1T-HfS2 [P-3m1] by DFT (LDA) => calculated band gap E_g 0.68 eV [observed: band gap = 1.96 eV (1T octahedral layered)]
Al2 Eu1 Si2 [P-3m1], +1.5% uniaxial strain along [0001], other dimensions held by DFT-PBE => calculated band gap E_g 0.00 eV
HAlO2 [Pmn21], at 5 GPa by HSE06@PBE => calculated band gap E_g 7.89 eV
Cu1 F6 Sn1 [R-3], +2% uniaxial strain along [0001], other dimensions held by DFT-PBE => calculated band gap E_g 0.00 eV
Li1 Mg1 P1 [P4/nmm] by PBE+D3(BJ) => calculated band gap E_g 0.00 eV [observed: Li1 Mg1 P1 (cubic MgAgAs type (C1b, half-Heusler), F-43m): band gap = 2.3 eV (powder, 300 K, UV-Vis diffuse reflectance)]
Sc4CdPb [P-6m2], +2% uniaxial strain along [1-100] by DFT (LDA) => calculated band gap E_g 0.00 eV
ordered SnS0.5Te0.5 [Cm], -1% uniaxial strain along [100] by DFT-HSE06 => calculated band gap E_g 0.00 eV
ordered Mg0.5Zn0.5O [P3m1], P3m1 order with 38% unlike pairs by HSE06@PBE => calculated band gap E_g 3.27 eV [observed: Mg0.5Zn0.5O (alloy, P63mc): band gap = 4.5 eV (film)]
silver orthovanadate [I-42m], at 4 GPa by DFT-PBE => calculated band gap E_g 0.50 eV
Ga1 In1 O6 Zn3 [R3m] by r2SCAN+rVV10 => calculated band gap E_g 1.47 eV [observed: Ga1 In1 O6 Zn3 (amorphous): optical gap = 2.95 eV (298 K, nominal target composition, film Zn content differs, Tauc plot)]
α-quartz SiO2 [P3121] by PBE+D3 => calculated band gap E_g 5.85 eV [observed: band gap = 9.0 eV (quartz, approximate)]
Hf1 Mo1 O8 V2 [Cmmm] by DFT-PBE => calculated band gap E_g 0.00 eV
Au3 Sb4 Y3 [I-43d] by HSE06@PBE => calculated band gap E_g 1.00 eV
BaSrTi2O6 [Amm2] by B3LYP => calculated band gap E_g 3.57 eV [observed: Ba0.5Sr0.5TiO3 (alloy, Pm-3m): optical gap = 3.2 eV (film, spin-coated at 8000 rpm on Si(100), annealed 850 C, reflectance Tauc plot)]
Ag1 O1 S1 Y1 [Pmm2] by DFT-PBE => calculated band gap E_g 0.70 eV
Ge1 O4 Zr1 [P2_1/m], -2% uniaxial strain along [010] by HSE06@PBE => calculated band gap E_g 5.42 eV
Co2 Cu4 Pt1 [R3m], -2.4% biaxial strain in the (0001) plane by DFT-PBE => calculated band gap E_g 0.00 eV
LaYB6C6 [R3m], +2% biaxial strain in the (0001) plane, other dimensions held by DFT-PBEsol => calculated band gap E_g 0.00 eV
Hf2 N4 Si1 [Fd-3m], +3% biaxial strain in the (111) plane by DFT-PBEsol => calculated band gap E_g 0.00 eV
Ga5 In1 N6 [P31m], +1% biaxial strain in the (10-10) plane by HSE06@PBE => calculated band gap E_g 2.43 eV
Ag1 Br1 I1 K1 [R3m], at 0.5 GPa by HSE06@PBE => calculated band gap E_g 3.26 eV
cubic BaTiO3 [Pm-3m] by SCAN => calculated band gap E_g 2.15 eV [observed: band gap = 3.41 eV (thermal gap from high-temperature equilibrium conductivity (above 600 C), conductivity minimum vs PO2)]
I1 In2 P1 [P-6m2], at 1 GPa by DFT-HSE06 => calculated band gap E_g 0.88 eV
Al1 Ga1 In1 O6 Sc1 [Cm], +1.2% biaxial strain in the (001) plane by DFT-PBEsol => calculated band gap E_g 2.61 eV
ordered Hf0.25Ti0.75O2 [Cmmm], +3% biaxial strain in the (100) plane, other dimensions held by GLLB-SC => calculated band gap E_g 3.80 eV
K2 O7 Zn6 [P4_2/mnm], +1.5% biaxial strain in the (100) plane, other dimensions held by DFT-HSE06 => calculated band gap E_g 2.45 eV
Ge1 S4 Se4 Sn2 Zr1 [C2], on the lattice of Sn2TiGeS4Se4 by PBEsol0 => calculated band gap E_g 2.93 eV
S1 Se1 Zr1, 2D form by DFT-PBE => calculated band gap E_g 0.61 eV
ZrTaVSi6 [P2], -0.75% uniaxial strain along [010] by DFT-r2SCAN => calculated band gap E_g 0.00 eV
Al1 Ir1 Ru1 Ti1 [P4mm], +2% uniaxial strain along [110], other dimensions held by DFT-PBE => calculated band gap E_g 0.00 eV
Ge2 Pt2 Th1 [P4/nmm], -1% biaxial strain in the (001) plane by r2SCAN+D3(BJ) => calculated band gap E_g 0.00 eV
sodium tungstate [Fd-3m], at 20 GPa by HSE06@PBE => calculated band gap E_g 7.07 eV